| Compound | Space group | System | observed | Method | Cell volume per atom [Å³/atom] |
|---|---|---|---|---|---|
| ordered InSbP$_{0.5}$As$_{1.5}$ | Pmm2 | - | - | DFT (PBEsol) | 22.9 |
| MnCoC2O6 | R-3 | - | - | PET-OMat-S (machine-learned potential) | 10.2 |
| L12 PdAu$_3$ | Pm$\bar{3}$m | uniaxial strain ε = +1.5% along [001] | - | PET-OMat-S (machine-learned potential) | 17.2 |
| PbMgS$_2$ | R3m | - | - | DFT-LDA | 26.9 |
| MgZn$_2$O$_3$ | C2/m | +0.75% equibiaxial strain in (001) | - | rigid-ion Morse (force field) | 9.3 |
| CoAl | R$\bar{3}$m | ordered variant in C2/m | - | DFT (PBE) | 12.4 |
| SbTaC2 | P63mc | - | - | r2SCAN meta-GGA | 19.7 |
| post-perovskite MgGeO$_3$ | Cmcm | - | MgGeO3 (C2/c): volume = 10.88 Å³/atom (293 K, diffraction) | DFT (PBEsol) | 9.2 |